Formula & Space group & System & Functional & Remark & Result & observed \\
\hline
Al$_{4}$As$_{3}$Ga$_{2}$P$_{3}$ & #25 & - & PET-OMAD-S+D3(BJ) (machine-learned potential) & - & Voigt–Reuss–Hill shear modulus 39.24 GPa; polycrystalline Young's modulus (Hill) 100.9 GPa; isotropic Poisson ratio (VRH) 0.286; hardness (Vickers, empirical estimate) 5.925 GPa; longitudinal wave speed c$_{L}$ in a polycrystal 5.929 km s⁻¹; shear sound speed (polycrystalline) 3.244 km s⁻¹ & - \\
Cu$_{3}$Mg$_{2}$P & #166 & - & GGA-PBEsol & - & cell volume per atom 13.8 Å³/atom & - \\
BiSbZr$_{2}$ & #160 & - & PET-MAD-S 1.6 (machine-learned potential) & - & lowest zone-centre optic mode frequency (negative when imaginary) 107.9 1/cm & - \\
Ge$_{2}$MoSi$_{2}$W & #8 & - & PBEsol+DMFT & - & calculated E$_{gap}$ 0.00 eV & - \\
LiO & C2/m & -1.2% uniaxial strain along [010] & GGA-PBEsol & - & cell volume per atom 8.8 Å³/atom & unstrained LiO (P63/mmc): volume 8.37 Å³/atom (diffraction) \\
N$_{3}$Y$_{4}$ & #139 & - & r²SCAN & - & cell volume per atom 17.0 Å³/atom & - \\
B$_{2}$MgS$_{2}$Se$_{2}$ & #8 & - & LDA & - & energy of mixing ΔE$_{mix}$ (reference states: MgB$_{2}$S$_{4}$ and MgB$_{2}$Se$_{4}$, both in space group I4/m) 5.251 meV/atom & - \\
AuBiCaSr & #216 & - & LDA & doubtful: the gap is so narrow that the bands may be inverted & average electron effective mass 0.10 m₀ & - \\